Computed values

r²SCAN+D3(BJ) gives Mo3TiS5Se3 (#8) an a of 25.41 Å, a cell parameter along the b axis of 3.248 Å and a unit-cell parameter c of 5.667 Å.
r2SCAN predicts that Y8SiSe3S4 (#166) has an a of 8.013 Å and a unit-cell parameter c of 19.61 Å.
r2SCAN gives SnCdO2 (#11) an a of 6.032 Å, a cell parameter along the b axis of 5.655 Å, a unit-cell parameter c of 7.833 Å, a crystallographic density Dx of 6.711 g/cm³, a nearest-neighbor distance averaged over all atoms of 2.154 Å and a ∠(a, c) of the conventional cell of 102.9 °.
r²SCAN+D3(BJ) predicts that Se-site Sb (SbSe) (site 2 of 3) in ordered HfSe1.5Te0.5 (#6) (substituted fraction x = 1/12) has an a of 6.473 Å, a cell parameter along the b axis of 3.805 Å, a unit-cell parameter c of 6.548 Å, an average of the 3 shortest interatomic distances from the doping site of 2.899 Å and a change in cell volume per atom of 0.048 %.
PBEsol predicts that SrLaAg2Ge2 (P-3m1) has an a of 4.531 Å and a unit-cell parameter c of 8.037 Å.
r2SCAN gives Rh-site Co (CoRh) in CsCl-type AlRh (substituted fraction x = 1/16) an a of 2.970 Å, an average of the 8 shortest interatomic distances from the doping site of 2.535 Å and a change in cell volume per atom of -0.800 %.
r2SCAN predicts that CsScGeBr6 (P312) has an a of 7.074 Å, a unit-cell parameter c of 8.176 Å, a crystallographic density Dx of 3.420 g/cm³, a nearest-neighbor distance averaged over all atoms of 2.786 Å and a shortest interatomic distance of 2.663 Å.
PBEsol gives In-site Mn (MnIn) (site 2 of 2) in InSb-IV (#63) (substituted fraction x = 1/12) an a of 5.989 Å, a cell parameter along the b axis of 6.151 Å, a unit-cell parameter c of 17.33 Å, an average of the 8 shortest interatomic distances from the doping site of 3.065 Å and a change in cell volume per atom of -2.366 %.
r2SCAN gives CuAgScY (#99) an a of 3.408 Å and a unit-cell parameter c of 6.980 Å.
PBEsol predicts that Si-site Re (ReSi) in zircon-type HfSiO4 (12.5% Re substitution) (remark: doubtful: the run may have ended in a false, metastable or unconverged electronic or spin state) has an a of 6.597 Å, a unit-cell parameter c of 6.062 Å, an average of the 4 shortest interatomic distances from the doping site of 1.849 Å and a change in cell volume per atom of 2.051 %.
PBEsol predicts that Pd-site Cu (CuPd) (next to 2 Fe, 4 Pd and 6 Pt) in Pd5Pt5Fe2 (#12) (substituted fraction x = 1/15) has an a of 11.54 Å, a cell parameter along the b axis of 3.836 Å, a unit-cell parameter c of 8.629 Å, an average of the 12 shortest interatomic distances from the doping site of 2.706 Å and a change in cell volume per atom of -0.529 %.
HSE06 predicts that O-site H (HO) (site 1 of 3) in θ-Al2O3 (#12) (2.78% H substitution) has an a of 11.80 Å, a cell parameter along the b axis of 2.902 Å, a unit-cell parameter c of 5.671 Å, an average of the 3 shortest interatomic distances from the doping site of 1.885 Å and a change in cell volume per atom of 0.692 %.
r2SCAN predicts that ZrIr3B4 (P63/m) has an a of 7.586 Å and a unit-cell parameter c of 3.527 Å.
r2SCAN gives In-site Mg (MgIn) (site 2 of 2) in GaIn2ScN4 (#160) (substituted fraction x = 1/8) an a of 3.183 Å, a unit-cell parameter c of 31.06 Å, an average of the 6 shortest interatomic distances from the doping site of 2.277 Å and a change in cell volume per atom of -1.152 %.
r2SCAN predicts that In3Ti9O2 (#164) has an a of 5.884 Å and a unit-cell parameter c of 7.258 Å.
r²SCAN+D3(BJ) gives NbHfSe2Te2 (#8) an a of 14.46 Å, a cell parameter along the b axis of 3.700 Å, a unit-cell parameter c of 6.448 Å, a crystallographic density Dx of 7.264 g/cm³, a nearest-neighbor distance averaged over all atoms of 2.686 Å and an average distance from Se to its 3 nearest neighbors of 2.625 Å.
r2SCAN predicts that S-site Ge (GeS) (site 1 of 2) in 4H-ZnS (substituted fraction x = 1/16) has an a of 3.800 Å, a unit-cell parameter c of 12.67 Å, an average of the 4 shortest interatomic distances from the doping site of 2.438 Å and a change in cell volume per atom of 1.162 %.
r2SCAN predicts that V2MnBaLi2O8 (#147) has an a of 5.254 Å and a unit-cell parameter c of 7.236 Å. When it is measured, a = 5.289, c = 7.303 Å (293 K, diffraction).
r²SCAN+rVV10 gives Sn-site W (WSn) (5-fold site) in SnZrS3Se (#1) (substituted fraction x = 1/4) an a of 3.699 Å, a cell parameter along the b axis of 6.433 Å, a unit-cell parameter c of 12.39 Å, an average of the 5 shortest interatomic distances from the doping site of 2.428 Å and a change in cell volume per atom of -1.880 %.
r2SCAN gives Ta-site Pb (PbTa) (11-fold site) in Ta5Si3 (#69) (substituted fraction x = 1/20) an a of 9.324 Å, a cell parameter along the b axis of 9.233 Å, a unit-cell parameter c of 11.95 Å, an average of the 11 shortest interatomic distances from the doping site of 2.945 Å and a change in cell volume per atom of 1.793 %.
r2SCAN predicts that Ir-site Pd (PdIr) (next to 8 Ir and 4 Ru) in Ir3Ru (#123) (substituted fraction x = 1/24) has an a of 2.706 Å, a unit-cell parameter c of 7.669 Å, an average of the 12 shortest interatomic distances from the doping site of 2.729 Å and a change in cell volume per atom of 0.123 %.
r2SCAN gives MoNbN2 (#187) an a of 2.911 Å and a unit-cell parameter c of 5.701 Å.
PBEsol predicts that BiPd9V2 (#123) has an a of 3.906 Å and a unit-cell parameter c of 11.81 Å.
r2SCAN gives B20 RuGe an a of 4.856 Å. Experimentally, it has a = 4.846 Å (FeSi type, x-ray diffraction).